Task: estimate the optB88-vdW result for MoSi3C4 in P3m1.
Answer: ΔHf 0.0 eV atom⁻¹

Q: What does PBEsol give for Ti4C3N in Pm-3m?
A: The ΔHf is -1.2 eV atom⁻¹.

Task: estimate the WC result for Zr2WTa4C7 in Cm (remark: doubtful: it includes the strain energy of another functional's geometry).
Answer: ΔHf -0.7 eV atom⁻¹

Task: estimate the PET-OMat-S+D3(BJ) (machine-learned potential) result for Cs2PbZnBr6 in I4/m.
Answer: ΔHf -1.5 eV atom⁻¹

Task: estimate the vdW-DF-cx result for platinum monogermanide (PtGe) in P6_3mc.
Answer: ΔHf -0.1 eV atom⁻¹
As measured, PtGe (Pnma) has a formation enthalpy of -91 kJ/mol (by direct synthesis calorimetry).

Task: estimate the r2SCAN result for BiMg3 in Pm-3m.
Answer: ΔHf -0.1 eV atom⁻¹

Task: estimate the PBEsol result for WTiCN in R3m.
Answer: ΔHf -0.8 eV atom⁻¹

Task: estimate the PBE result for SnGeS2 in P4/mmm (remark: doubtful: it includes the strain energy of another functional's geometry).
Answer: ΔHf -0.3 eV atom⁻¹

Task: estimate the PET-OMat-S (machine-learned potential) result for BiAlPd2V4 in Cm.
Answer: ΔHf 0.0 eV atom⁻¹

Q: What does LDA give for Ru6GeSi in P4/mmm (remark: doubtful: it includes the strain energy of another functional's geometry)?
A: The ΔHf is 0.2 eV atom⁻¹.

Task: estimate the PBE result for KLiMoCl6 in F-43m (remark: doubtful: it includes the strain energy of another functional's geometry).
Answer: ΔHf -1.3 eV atom⁻¹

Task: estimate the r2SCAN result for Al2YScO6 in Imm2.
Answer: ΔHf -3.5 eV atom⁻¹

Q: What does PBEsol give for cesium triiodide (CsI3) in I4/mmm?
A: The ΔHf is -0.8 eV atom⁻¹.
Measurements on CsI3 (orthorhombic, Pnma) find a formation enthalpy of -361 kJ/mol.

Task: estimate the SevenNet-l3i5 (machine-learned potential) result for SnPbAl2O6 in P4/mmm.
Answer: ΔHf -0.7 eV atom⁻¹

Q: What does PBE+U give for Cr2PbAgF9 in C2/c?
A: The ΔHf is -2.7 eV atom⁻¹.

Task: estimate the r2SCAN result for scandium aluminate (ScAlO3) in P4/mbm.
Answer: ΔHf -3.3 eV atom⁻¹

Q: What does r2SCAN give for Al2YLaO6 in I-42m?
A: The ΔHf is -3.7 eV atom⁻¹.

Q: What does PBE give for CoIrCuTa in Pmmm?
A: The ΔHf is -0.3 eV atom⁻¹.

Task: estimate the PBE+U result for V2LiNaO6 in C2/c.
Answer: ΔHf -2.4 eV atom⁻¹

Q: What does PBE+U give for VTl5O4 in Pmn2_1?
A: The ΔHf is -1.2 eV atom⁻¹.

Q: What does PBEsol give for Cu2Na in Fd-3m?
A: The ΔHf is 0.2 eV atom⁻¹.

Task: estimate the optB88-vdW result for Nb2PbBaO6 in P4/mmm (remark: doubtful: it includes the strain energy of another functional's geometry).
Answer: ΔHf -2.7 eV atom⁻¹

Q: What does PBE+D3(BJ) give for AlGaO3 in R-3c (remark: doubtful: it includes the strain energy of another functional's geometry)?
A: The ΔHf is -2.4 eV atom⁻¹.

Task: estimate the PBE result for SrCo2P4 in Fddd.
Answer: ΔHf -0.7 eV atom⁻¹